First-principles data

Formula	Symmetry	Case	lab value	Functional	Remark	Result
H$_8$TiAs$_2$F$_6$	P$\bar{3}$m1	-	-	SG4	doubtful	CBM effective mass 5.62 m₀
ScY$_6$GaN$_8$	P3m1	-	-	mBEEF	-	onset of the high-absorption region (α ≥ 10/μm) 2.782 eV; power reflection coefficient at 589 nm 21.81 %; n at 589 nm 2.724; imaginary part of the refractive index at 589 nm 0.262; n at 193 nm 2.308; imaginary part of the refractive index at 193 nm 1.303
CoPt$_2$Ni$_9$	P$\bar{3}$m1	-0.5% (0001) biaxial strain	-	r2SCAN	-	mean atomic volume 11.5 A^3/atom
CaTiO$_3$	I4/m	-	CaTiO3 (Pnma): volume 11.17 Å³/atom (298 K, diffraction)	r2SCAN	-	mean atomic volume 14.1 A^3/atom
RbTe	P$\bar{6}$2m	external pressure of 2 GPa	-	HSE06	-	a-axis length 9.700 Å; c-axis lattice parameter 6.296 Å; theoretical density 4.138 g/cm³; ⟨d$_{NN}$⟩ 3.186 Å; shortest Rb–neighbor distance in the first coordination shell 3.572 Å; maximum distance from Rb to its first-shell neighbors 3.634 Å
Zn$_2$Si$_2$AsP$_2$Sb	P1	-	-	PET-MAD-S 1.6 (machine-learned potential)	-	softest optical mode frequency at q = 0 (negative if unstable) 81.51 cm^-1
Pt$_7$Pd$_2$	P$\bar{3}$1m	-	-	PBEsol	-	density of states within about 0.2 eV of the Fermi energy 1.818 states/eV per atom
Ba2SiO4	P21/m	-3.6% biaxial strain in the (100) plane	-	HSE06	-	maximum distance from Si to its first-shell neighbors 1.640 Å; strain component in the direction normal to (100) 3.483 %
Cs$_6$TaNbTe$_8$	P$\bar{4}$3m	-	-	PBEsol	-	enthalpy of formation -0.76 eV atom⁻¹
InGa$_4$AlN$_6$	P3	-1.5% uniaxial strain parallel to [0001]	-	HSE06	-	calculated energy band gap 3.05 eV
Mn6FeInO2	Fm-3m	-	-	r2SCAN	-	second-order elastic constant C$_{44}$ 66.20 GPa; highest spin magnetic moment among all atomic sites 3.731 μ_B; ν$_{VRH}$ 0.193; polycrystalline longitudinal elastic wave velocity v$_l$ 4.538 km s⁻¹; shear sound speed (polycrystalline) 2.798 km s⁻¹; Debye temperature from elastic constants 383.4 K
W$_2$Ru$_5$Ir	Amm2	-	-	vdW-DF3-opt2	-	density of states within about 0.2 eV of the Fermi energy 0.872 states/eV per atom